Computed values

compound	space group	system	theory	remark	volume [Å³/atom]	experiment
TaCrIr6	P4/mmm	-	OFR2	-	14.2	-
trigonal Ga6N3PAs2	P3m1	-	DFT (PBEsol)	-	16.2	-
rhombohedral Al4As3Sb	R3m	-2% uniaxial strain along [0001]	GFN1-xTB (tight binding)	-	22.4	-
SrO2	Pnma	-	DFT (PBEsol)	-	17.1	SrO2 (I4/mmm): volume = 13.76 Å³/atom (diffraction)
hexagonal Ti6CoNi	P-6m2	-	DFT (PBEsol)	-	15.0	-
cubic Ba2PtNiS6	Fm-3m	-	DFT (r2SCAN)	-	21.4	-
rhombohedral K3TeO3F3	R3	-	DFT (r2SCAN)	doubtful: two programs disagree under PBEsol	17.1	-
tetragonal VCo5Cu2	I4/mmm	-	DFT (PBEsol)	doubtful	10.7	-